AM05 gives AlTlCs$_2$Cl$_6$ (Fm$\bar{3}$m) a calculated minimum direct energy gap of 4.109 eV.
r2SCAN+D3(BJ) predicts that selenium monosulfide (P1) (remark: doubtful: it relaxed to a cell whose proportions differ from the given one's by over 8%) has a calculated minimum direct energy gap of 1.916 eV.
HSE06 predicts that ordered MgS$_{0.2}$Se$_{0.8}$ (Immm) has a calculated minimum direct energy gap of 2.700 eV and an orientationally averaged effective hole mass (harmonic average) of 0.557 m₀.
evGW@r2SCAN predicts that C6H4F8N2O6 (P-1) (+1.6% biaxial strain in the (100) plane, other dimensions held) has a calculated minimum direct energy gap of 10.60 eV.
HSE06 predicts that TaY$_2$N$_3$O (Immm) (at 5 GPa) has a calculated minimum direct energy gap of 1.159 eV.
GLLB-SC predicts that ordered Ge$_{1.5}$Si$_{1.5}$N$_4$ (R3) (+3% [0001] uniaxial strain, lateral dimensions fixed) has a calculated minimum direct energy gap of 4.545 eV.
HSE03 predicts that Sn$_2$SrSe$_3$ (Immm) (uniaxial [010] strain of +2.4%) has a calculated minimum direct energy gap of 1.074 eV.
DD-RSH-CAM gives Mg3SnSi2O8 (C2/m) (+2% biaxial strain in the (100) plane, other dimensions held) a calculated minimum direct energy gap of 4.778 eV.
r2SCAN+D3(BJ) gives Bi$_4$O$_3$Te$_3$ (R3m) a calculated minimum direct energy gap of 1.005 eV.
evGW@r2SCAN gives GaAgMg$_2$SeS$_3$ (Cm) a calculated minimum direct energy gap of 3.860 eV.
HSE06+D3(BJ) gives InSbSe2Te (P3m1) a calculated minimum direct energy gap of 0.779 eV.
OFR2 gives ordered Cs$_{0.5}$K$_{0.5}$HCl$_2$ (I422) a calculated minimum direct energy gap of 5.562 eV.
WC predicts that YSc4GaN6 (P3m1) (on the lattice of YSc4InN6) has a calculated minimum direct energy gap of 1.122 eV.
DD-r2SCANH predicts that LaNbO4 (I41/amd) has a calculated minimum direct energy gap of 7.013 eV. Measurements on LaNbO4 (monoclinic fergusonite, C2/c) find a band gap of 4.35 eV (powder, UV-vis diffuse reflectance).
r2SCAN+D3(BJ) gives C$_6$H$_8$Al$_2$O$_4$ (P$\bar{1}$) (at 1.5 GPa) a calculated minimum direct energy gap of 3.728 eV.
PBEsol predicts that Ga$_2$BeTe$_4$ (I$\bar{4}$) (biaxially strained by +2% in the (001) plane, cell otherwise fixed) has a calculated minimum direct energy gap of 1.065 eV.
M05-2X predicts that ordered Mg$_{0.375}$Hg$_{0.125}$Zn$_{0.5}$Se (P3m1) has a calculated minimum direct energy gap of 4.055 eV.
HSE06+D3(BJ) gives C$_3$H$_6$N$_8$ (P$\bar{1}$) (at 0.5 GPa) a calculated minimum direct energy gap of 5.329 eV.
evGW@r2SCAN gives AlY$_3$La$_4$O$_{12}$ (P$\bar{1}$) ((100) plane strained biaxially by +1.2%) a calculated minimum direct energy gap of 7.957 eV.
r2SCANh predicts that ordered Hf$_{0.8}$Ti$_{0.2}$S$_{0.2}$Se$_{1.8}$ (P3m1) has a calculated minimum direct energy gap of 0.806 eV.
evGW@r2SCAN predicts that ordered MgSn$_{0.5}$Si$_{0.5}$N$_2$ (I$\bar{4}$) has a calculated minimum direct energy gap of 4.353 eV.
LDA gives MnO$_3$Cl (Cmc2$_1$) a calculated minimum direct energy gap of 2.050 eV.
rVV10 predicts that C$_{12}$H$_{12}$S$_4$ (P2$_1$/c) (remark: doubtful: the cell isn't fully relaxed) has a calculated minimum direct energy gap of 1.375 eV.
DD-RSH-CAM predicts that phosphoric acid (Cm) (at 1 GPa) has a calculated minimum direct energy gap of 11.37 eV.
HSE06 predicts that BeNaKGeCl$_6$ (R3) has a calculated minimum direct energy gap of 5.397 eV and an orientationally averaged effective hole mass (harmonic average) of 5.219 m₀.
HSE06 predicts that BiInCs$_2$Br$_6$ (Fm$\bar{3}$m) ((001) plane strained biaxially by -1%) has a calculated minimum direct energy gap of 1.181 eV, an orientationally averaged effective hole mass (harmonic average) of 0.099 m₀, an energy difference ΔE with respect to the unstrained lattice of 0.999 meV/atom and a half-trace of the in-plane stress tensor (compression negative) of -0.392 GPa.
HSE06 predicts that RbTe (P$\bar{6}$2m) (at 2 GPa) has a calculated minimum direct energy gap of 1.769 eV and an orientationally averaged effective hole mass (harmonic average) of 1.116 m₀.
BEEF-vdW predicts that SnIn$_4$S$_4$ (Pa$\bar{3}$) has a calculated minimum direct energy gap of 1.117 eV.
r2SCAN gives GeClF$_3$ (Cmc2$_1$) (at 3 GPa) a calculated minimum direct energy gap of 5.005 eV.
r2SCAN+D3(BJ) predicts that C$_6$H$_5$FN$_2$ (P$\bar{1}$) has a calculated minimum direct energy gap of 3.839 eV.
HSE06 predicts that ordered ZnS$_{0.5}$Te$_{0.5}$ (R3m) has a calculated minimum direct energy gap of 1.300 eV.
HSE06+D3(BJ) predicts that WMo2S2Se4 (P3m1) has a calculated minimum direct energy gap of 1.402 eV.